LiSeAsS (Cm) was studied in HSEsol, where its calculated smallest direct gap equals 0.770 eV. A (001) thin film of yttrium oxide (about 13 Å thick) was studied in v2-sregTM, where its calculated smallest direct gap equals 2.646 eV. In experiments on In5P3As2 (alloy, F-43m), the band gap is 0.93 eV (film, 4 K, photoluminescence). Within DFT (PBEsol), In5P3As2 (C2) is found to have a calculated smallest direct gap of 0.176 eV. Within r2SCAN+rVV10, Ca2Hf3O8 (C2/m) is found to have a calculated smallest direct gap of 4.939 eV. Within rev-vdW-DF2, Sn4PtS3Se7 (Cm) is found to have a calculated smallest direct gap of 0.925 eV. Within HISS, a (0 1 0)-oriented In2HfSiO7 surface (Cm) (8.8 Å film) is found to have a calculated smallest direct gap of 5.205 eV. Within r2SCAN meta-GGA, a (0 1 0)-oriented Ga3NPSb surface (Cm) (7.5 Å film) is found to have a calculated smallest direct gap of 1.622 eV. The (100) surface of CsKS (P4/nmm) (7.6 Å film) was studied in HSE06 hybrid DFT, where its calculated smallest direct gap equals 2.261 eV.